Simulation summary

According to HSE06 hybrid DFT, tetragonal Ba₂TiSnO₆ [P4/mmm, no. 123] has a calculated minimum direct energy gap of 3.279 eV.
According to GLLB-SC, trigonal InGaN₂ [P3m1, no. 156] (-2% uniaxial strain along [11-20]) has a calculated minimum direct energy gap of 0.976 eV. Measurements on In0.5Ga0.5N (alloy, wurtzite, P63mc) find a band gap of 1.75 eV (film, 295 K, optical absorption).